Simulation summary

revPBE run on Hf2Si2PCl in P4mm finished: enthalpy of formation = -0.7 eV/atom
revPBE run on ScGaN2 in R-3m finished: enthalpy of formation = -1.0 eV/atom
rSCAN run on manganese(II) telluride in P6_3/mmc, external pressure of 6 GPa finished: magnetic moment = 0.0 Bohr magnetons per atom
LDA run on Ge4P2BrCl, sheet, in-plane uniaxial ε = +6%, ⊥ shortest lattice translation finished: electron effective mass = 0.47 m_e
PBEsol run on rutile (titania) finished: B0 = 227 GPa; vs experimental value: bulk modulus = 206 GPa (rutile)
PBEsol run on CoPdSbAs in Pmm2, biaxial ε∥ = +2.4%, (001) plane finished: mean atomic volume = 17 Å³/atom
PET-OMat-S+D3(BJ) (machine-learned potential) run on nickel thiophosphate in C2/m finished: mean atomic volume = 18 Å³/atom
LDA run on Ge2Sc2Te5 in P-3m1 finished: hole effective mass mh* harmonically averaged over directions = 0.840 m_e
PBE run on α-Sn in Fd-3m finished: B0 = 37 GPa; vs experimental value: bulk modulus = 42.5 GPa (semiconducting form)
r2SCAN+D4 run on Al2SeS in P-6m2, biaxial ε∥ = +0.8%, (0001) plane finished: computed band gap = 1.6 eV
LDA run on Co3Pd in Pmm2 finished: a-axis length = 2.540 Å, lattice parameter b = 4.031 Å, c lattice constant = 4.383 Å, density = 10.48 g/cm^3, mean NN distance = 2.446 Å
PBEsol run on CaMg2Bi2 in P-3m1 finished: electron effective mass = 0.04 m_e
PBEsol run on bismuth chromite in R32, under uniaxial strain of -3% in the [0001] direction finished: average strain perpendicular to the loading direction = 0.952 %
GLLB-SC run on Cd2SeTe in F-43m finished: computed band gap = 0.9 eV
rev-vdW-DF2 run on MoSeTe in P-6m2, -3% biaxial strain in the (0001) plane finished: direction-averaged in-plane stress σip (positive for tension) = -6.142 GPa
PBE run on BaPbHf2O6 in P4/mmm, biaxial ε∥ = -3%, (001) plane (remark: doubtful) finished: hole effective mass mh* harmonically averaged over directions = 1.433 m_e
PBE+D3(BJ) run on ReSSe in P6_3mc, external pressure of 1 GPa finished: mean atomic volume = 17 Å³/atom
SevenNet-l3i5 (machine-learned potential) run on BaNCSCl in P2_1/m finished: enthalpy of formation = -1.2 eV/atom
LAK run on rocksalt aluminium arsenide in Fm-3m finished: DOS within ~0.2 eV of EF = 0.356 states/eV per atom, Fermi-surface average of vF = 7.337 10⁵ m/s, energy relative to zinc blende = 512.9 meV per atom
PBE run on CrTiHfN3 in P3m1, +1% biaxial strain in the (0001) plane finished: a-axis length = 3.124 Å, c lattice constant = 7.209 Å, density = 8.733 g/cm^3, mean NN distance = 2.143 Å, minimum first-shell distance around Ti = 2.147 Å, maximum distance from Ti to its first-shell neighbors = 2.197 Å
PBEsol run on ilmenite cadmium metastannate in R-3 (remark: doubtful) finished: mean NN distance = 2.088 Å
PBEsol run on InBAsP in Pmn2_1, biaxial ε∥ = -0.8%, (001) plane finished: mean atomic volume = 18 Å³/atom
PBE+U run on MnIO4 in Pnma finished: enthalpy of formation = -1.3 eV/atom
PBEsol run on ZrTi7N8 in P2/m finished: mean atomic volume = 10 Å³/atom
PBE run on Ni3Bi4 in C2/m finished: DOS within ~0.2 eV of EF = 0.494 states/eV per atom
rev-vdW-DF2 run on AlNbTe4 in I222, +4.5% [010]/[001] shear strain finished: strain energy per atom = 1.845 meV per atom, shear stress = 0.379 GPa
PBE run on rock-salt HfN in Fm-3m finished: DOS within ~0.2 eV of EF = 0.313 states/eV per atom, Fermi-surface average of vF = 10.65 10⁵ m/s
PBE run on SnPtS3Se, sheet, +3% uniaxial strain along the shortest lattice vector (remark: doubtful) finished: IP = 6.3 eV
r2SCAN0 run on Ga4P2AsSb in Pmm2, biaxial ε∥ = +2%, (100) plane finished: computed band gap = 1.6 eV
PBEsol run on SrH4As2O8 in P-1 (remark: doubtful: it includes the strain energy of another functional's geometry) finished: enthalpy of formation = -1.5 eV/atom
SevenNet-l3i5 (machine-learned potential) run on BCT-zinc(II) oxide finished: mean atomic volume = 13 Å³/atom; vs experimental value: ZnO (P63mc): volume = 11.90 Å³/atom (293 K, diffraction)
PBEsol run on Sr2HfTiO6 in P4/mmm finished: mean atomic volume = 13 Å³/atom